First-principles data

We ran HSE12 on AuV8 [I4/mmm, #139] (ε_biax = -2% in the (001) plane) and found that its calculated band gap is 0.00 eV.
When CuBC4N4 [P-43m, #215] (ε_biax = +2.4% in the (111) plane) is calculated with r2SCAN meta-GGA, the energy relative to the unstrained structure is 3.370 meV/atom and the half-trace of the in-plane stress tensor (compression negative) is 1.575 GPa.
When Zn5Mg3S5Te3 [P3m1, #156] is calculated with DFT (PBEsol), the C13 is 36.85 GPa, the C33 is 103.0 GPa, the C44 is 15.17 GPa, the polycrystalline Poisson's ratio ν (Hill average) is 0.337, the aggregate compressional wave velocity VP is 4.506 km s⁻¹ and the polycrystalline transverse sound velocity is 2.232 km s⁻¹.
We ran r2SCAN meta-GGA on ZnLi2Ba3 [P4/mmm, #123] and found that its V/N is 40.1 Å³ per atom.
We ran DFT (PBEsol) on ZnZrNi2 [P4/mmm] (on the lattice of MgZrNi2) and found that its electronic density of states near the Fermi level (within about 0.2 eV) is 0.769 states/eV per atom, its average band velocity magnitude at EF is 3.392 10⁵ m/s, its free-carrier plasma energy averaged over all directions is 4.700 eV, its Drude plasma frequency for light polarized in the basal plane is 4.792 eV, its c-axis unscreened plasma energy is 4.513 eV and its orientation-averaged ρλ product is 9.600 10⁻¹⁶ Ω m².
We ran HSE06+D3(BJ) on TaRbOI4 [C2, #5] and found that its V/N is 31.8 Å³ per atom.
When Al4N3P [Pm, #6] (ε_biax = -1.5% in the (001) plane) is calculated with DFT-LDA, the V/N is 11.9 Å³ per atom.
Experiment gives unstrained Pt3Mn (Pm-3m) a volume of 14.80 Å³/atom (diffraction). When L12 Pt3Mn [Pm-3m, #221] (ε_biax = +2% in the (111) plane) is calculated with OFR2, the V/N is 15.0 Å³ per atom.
We ran HSE06 hybrid DFT on NbAlBa2O6 [Fm-3m, #225] and found that its lowest optical-branch frequency at the BZ center (negative for an imaginary mode) is 138.0 cm^-1.
We ran DFT (PBEsol) on NbTaHfC3 [P4mm, #99] (remark: without LO-TO splitting) and found that its highest phonon wavenumber at q = 0 (without LO–TO splitting) is 647 cm^-1.
When TiHf2C2 [R-3m, #166] is calculated with HSE06 hybrid DFT, the calculated band gap is 0.00 eV.
We ran r2SCAN+SOC on GaAl2Ag3Au3Y3 [Imm2, #44] (remark: doubtful: it includes the strain energy of another functional's geometry) and found that its YAuAgAl–YAuAgGa mixing energy (F-43m endmembers as reference) is -7.353 meV/atom.
When Mo4NbTa [P-3m1, #164] is calculated with r2SCAN meta-GGA, the lowest optical-branch frequency at the BZ center (negative for an imaginary mode) is 160.7 cm^-1.
When LaIrIn3 [I4mm] is calculated with DFT (PBEsol), the electronic density of states near the Fermi level (within about 0.2 eV) is 0.583 states/eV per atom, the G_VRH is 21.93 GPa, the VRH Young's modulus is 60.28 GPa, the C11 is 100.8 GPa, the C12 is 72.86 GPa and the C13 is 66.63 GPa.
When tetra-auricupride (CuAu) (uniaxial ε_[100] = +2%, ε⊥ = 0) is calculated with LDA+SOC, the electronic density of states near the Fermi level (within about 0.2 eV) is 0.298 states/eV per atom and the average band velocity magnitude at EF is 9.287 10⁵ m/s.
We ran DFT (PBEsol) on AlGa3GeAs2Se [Cm] and found that its polycrystalline transverse sound velocity is 2.754 km s⁻¹ and its ΘD (elastic) is 319.6 K.
We ran r2SCAN+SOC on CaPd3B [P4mm] (+4.5% shear strain between [001] and [110]) and found that its electronic density of states near the Fermi level (within about 0.2 eV) is 0.347 states/eV per atom, its energy relative to the unstrained structure is 1.281 meV/atom and its shear stress τ is 0.580 GPa.
When W4Se5Te3 [P3m1] (+1% uniaxial strain along [1-100]) is calculated with HSE06 hybrid DFT, the calculated band gap is 0.79 eV.
We ran r2SCAN meta-GGA on Ca4Sr2P3At3 [C2/m, #12] and found that its E_form is -1.65 eV/atom.
When SrRuP [P4/nmm] is calculated with SevenNet-0 (machine-learned potential), the lowest optical-branch frequency at the BZ center (negative for an imaginary mode) is 54.23 cm^-1.
When GdFClI [R3m, #160] is calculated with r2SCAN+D3(BJ), the E_form is -2.99 eV/atom.
When Cu3Nb2 [Immm, #71] is calculated with HSEsol, the electronic density of states near the Fermi level (within about 0.2 eV) is 0.502 states/eV per atom.
When Ge6S5Te [C2/m, #12] is calculated with DFT (PBEsol), the lowest optical-branch frequency at the BZ center (negative for an imaginary mode) is -103.4 cm^-1.
When Be2RbF5 [C2, #5] ([010]–[100] shear strain: +4.5%) is calculated with PBEsol0, the calculated smallest valence-to-conduction band gap at the same k-point is 10.30 eV.
We ran r2SCAN meta-GGA on TaGe2 [P6_222, #180] (5 GPa) and found that its lowest optical-branch frequency at the BZ center (negative for an imaginary mode) is 75.50 cm^-1.
When Au2Cs3Cl2Br3 [I4/mmm, #139] is calculated with DFT (PBEsol) (remark: doubtful), the hole eff. mass (directional harmonic avg.) is 1.887 m₀.
When CuAsS2 [Pnma, #62] is calculated with r2SCAN meta-GGA, the lowest optical-branch frequency at the BZ center (negative for an imaginary mode) is 36.11 cm^-1, the Tr(κL)/3 at room temperature is 2.858 W/(m·K) and the directionally averaged lattice thermal conductivity at room temperature without isotope scattering is 2.864 W/(m·K).
When NbIrPb [F-43m] (on the lattice of NbIrSn) is calculated with evGW0@PBEsol, the calculated band gap is 1.05 eV.
When YZn2Al2 [I4/mmm] is calculated with r2SCAN meta-GGA, the V/N is 18.1 Å³ per atom.
We ran DFT (PBEsol) on Zn2Mg4S4TeSe [Cm, #8] ([001]–[010] shear strain: +3%) and found that its lowest optical-branch frequency at the BZ center (negative for an imaginary mode) is 56.84 cm^-1.
We ran RPA@r2SCAN on Mg2CoZn2Ag [C2/m] and found that its E_form is -0.08 eV/atom.
We ran DFT (PBEsol) on TiTaGeSi3 [C2, #5] and found that its bulk modulus K is 167 GPa.